Calculated properties

Compound; Space group; Case; Functional; Result; experiment
B-Ta2O5; -; -; an optimally tuned hybrid with spin-orbit coupling; theoretical band gap 5.20 eV; Ta2O5 (phase not stated): band gap 4.0 eV (n-type)
orthorhombic BaAg2In2; #62; (302) surface; r2SCAN; work function φ 3.39 eV; -
BaMg2; P63/mmc; -; r2SCAN; mean atomic volume 33.8 A^3/atom; volume 34.04 Å³/atom (293 K, diffraction)
tetragonal Ba2CuWO6; #139; -; r2SCAN; "maximum on-site magnetic moment 0.68 μ_B; saturation magnetic polarisation J_s 0.00 T; lowest energy among non-FM spin configurations, referenced to FM -33 meV per magnetic atom"; -